{"formula": "GdNbReB6", "sg": "Pmma", "xc": "r²SCAN", "incompressibility [GPa]": 253}
{"formula": "Cs2Os2O9", "sg": "R-3m", "xc": "r²SCAN", "volume per atom [Å^3/atom]": 20.7}
{"formula": "CaAs", "sg": "P-62m", "xc": "HSEsol", "theoretical band-gap energy [eV]": 0.40}
{"formula": "SiPH6I", "sg": "Cm", "xc": "r2SCAN+D4", "mass density [g/cc]": 2.11}
{"formula": "CsTlF4", "sg": "I4/mcm", "xc": "r²SCAN", "mass density [g/cc]": 5.73, "E_compound − E_competing phases [meV/atom]": 23, "cohesive energy per atom [eV/atom]": 3.43, "measured": "CsTlF4 (Pca21): density = 5.86 g/cm³ (X-ray)"}
{"formula": "EuY3S4", "sg": "Pmmm", "xc": "r²SCAN", "magnetization M [μB per atom]": 0.00}
{"formula": "TlNiCl3", "sg": "R-3m", "xc": "r2SCAN+U+rVV10", "magnetization M [μB per atom]": 0.00}
{"formula": "La2CCl2", "sg": "P-3m1", "xc": "PBE", "mass density [g/cc]": 4.15, "E_compound − E_competing phases [meV/atom]": 138, "cohesive energy per atom [eV/atom]": 5.24}
{"formula": "Hf9Os3PtSi", "sg": "P63/mmc", "xc": "r²SCAN", "magnetization M [μB per atom]": 0.00}
{"formula": "PbCuO3", "sg": "Cc", "xc": "r²SCAN", "mass density [g/cc]": 8.80, "cohesive energy per atom [eV/atom]": 3.87, "density of states at the Fermi level [per eV per atom]": 0.169}
{"formula": "ScHS2", "sg": "Cmc21", "xc": "vdW-DF3-opt2", "theoretical band-gap energy [eV]": 1.12}
{"formula": "Lu5B3O12", "sg": "P63/m", "xc": "PBE0", "heat of formation [eV/atom]": -3.22}
{"formula": "Ba3NiO5", "sg": "I4/mcm", "xc": "r2SCAN+U", "volume per atom [Å^3/atom]": 17.0}
{"formula": "Ca5V4O9", "sg": "C2/m", "xc": "PBEsol", "heat of formation [eV/atom]": -2.36}
{"formula": "Pt2SeS", "sg": "P-4m2", "xc": "r2SCAN+rVV10", "magnetization M [μB per atom]": 0.00}
{"formula": "LiBeN", "sg": "P21/c", "xc": "r2SCANh", "volume per atom [Å^3/atom]": 8.3, "measured": "volume = 8.58 Å³/atom (diffraction)"}
{"formula": "Y2Hf2O7", "sg": "Cc", "xc": "r²SCAN", "E_compound − E_competing phases [meV/atom]": 11}
{"formula": "LiNiCoO3", "sg": "C2/m", "xc": "r2SCAN+U", "heat of formation [eV/atom]": -1.52}
{"formula": "MgAuIn", "sg": "F-43m", "xc": "r²SCAN", "mass density [g/cc]": 8.31, "E_compound − E_competing phases [meV/atom]": -37, "cohesive energy per atom [eV/atom]": 2.97, "density of states at the Fermi level [per eV per atom]": 0.38}
{"formula": "Y2ScPt3", "sg": "Immm", "xc": "r²SCAN", "magnetization M [μB per atom]": 0.00}
{"formula": "LuAl(BO3)2", "sg": "R-3", "xc": "a fit to the RPA's screening (on r2SCAN's bands)", "inverse screening length μ [Å⁻¹]": 1.52}
{"formula": "Li4Sr", "sg": "I4/mmm", "xc": "r²SCAN", "heat of formation [eV/atom]": 0.04}
{"formula": "Tl2SiTe3", "sg": "P-1", "xc": "r2SCAN with spin-orbit coupling", "r²SCAN spin-splitting energy ΔE at the VBM [meV]": 0.000, "valence-band-edge Rashba constant calculated with r²SCAN [eV Å]": 0.00, "CB-edge spin splitting Δc from r2SCAN [meV]": 0.000, "Rashba parameter at the conduction band minimum (r2SCAN) [eV Å]": 0.00, "valley splitting at the valence band maximum (r2SCAN) [meV]": 0.000}
{"formula": "GdBiSc2O6", "sg": "Pmn21", "xc": "r²SCAN", "volume per atom [Å^3/atom]": 12.8}
{"formula": "AlCrO3", "sg": "R3c", "xc": "r²SCAN", "theoretical band-gap energy [eV]": 2.83}
{"formula": "Ra2HgBi2", "sg": "Ibam", "xc": "HSE06", "theoretical lowest direct bandgap [eV]": 0.36}
{"formula": "Ta3W5C7", "sg": "P4/mmm", "xc": "r²SCAN", "volume per atom [Å^3/atom]": 11.1}
{"formula": "KNaPo2", "sg": "P63/mmc", "xc": "r2SCAN+rVV10", "volume per atom [Å^3/atom]": 39.5}
{"formula": "RbCoF4", "sg": "Aem2", "xc": "r2SCAN+U", "mass density [g/cc]": 3.95}
{"formula": "AuAsTe", "sg": "P212121", "case": "compare: mixture", "xc": "RPBE against the same mixture", "E_RPBE(compound) − E_RPBE(competing-phase mixture) [meV/atom]": 53}
{"formula": "EuF2", "sg": "Fm-3m", "xc": "r²SCAN", "mass density [g/cc]": 6.44, "E_compound − E_competing phases [meV/atom]": -539, "cohesive energy per atom [eV/atom]": 5.40, "measured": "density = 6.5 g/cm³ (cubic)"}
{"formula": "Li3Nb4O8", "sg": "P2/m", "case": "NSP calculation", "xc": "PBE", "mass density [g/cc]": 5.45, "cohesive energy per atom [eV/atom]": 6.24, "density of states at the Fermi level [per eV per atom]": 0.13}